DFT results

Q: What does r2SCAN+rVV10 give for CaBiS2Cl [C2/m]?
A: The mean electron mass is 0.44 electron masses.

Q: What does r2SCAN meta-GGA give for ScZr2Si2 [P4/mbm]?
A: The states at the Fermi level per eV per atom of its element (Sc 3d) is 0.93, the states at the Fermi level per eV per atom of its element (Zr 4d) is 0.95 and the states at the Fermi level per eV per atom of its element (Si 3p) is 0.11.

Task: estimate the r2SCAN+rVV10 result for Cs2AgEuCl6 [Fm-3m].
Answer: calculated whole band gap of the insulating spin 4.71 eV

Q: What does GW (G0W0 from r2SCAN) give for TlCl [Cmcm]?
A: The calculated least direct gap is 4.08 eV, the quasiparticle weight at valence top is 0.79, the quasiparticle weight at conduction bottom is 0.83, the calculated band gap with spin-orbit coupling is 3.74 eV and the calculated least direct gap with spin-orbit coupling is 3.87 eV.
In experiments on TlCl (Pm-3m), the smallest direct gap is 3.42 eV and the band gap is 3.2 eV (single crystal, luminescence excitation spectra).

Q: What does r2SCAN+rVV10 give for TiTaTe4 [P2/m]?
A: The nearest neighbours (Ti–Te) is 2.77 Å and the nearest neighbours (Ta–Te) is 2.78 Å.

Q: What does r2SCAN+rVV10 give for Cs2NpS2Cl2 [I4/mmm]?
A: The field gradient Vzz (Cs) is -2.88 ×10²¹ V/m², the field gradient's asymmetry (Cs) is 0.01, the quadrupole coupling size (Cs) is 0.239 MHz, the highest NQR line (Cs) is 0.051 MHz, the field gradient Vzz (S) is 1.27 ×10²¹ V/m² and the field gradient's asymmetry (S) is 0.16.

Task: estimate the r2SCAN meta-GGA result for Ti5Ga4 [P63/mcm].
Answer: net moment 0.3 μB per atom

Task: estimate the r2SCAN meta-GGA result for SrPd(PO4)2 [C2/c].
Answer: gap slope with pressure 11.3 meV/GPa, calculated gap slope with log volume -0.81 eV, calculated least direct gap slope with log volume -1.26 eV and hydrostatic bulk modulus 72.0 GPa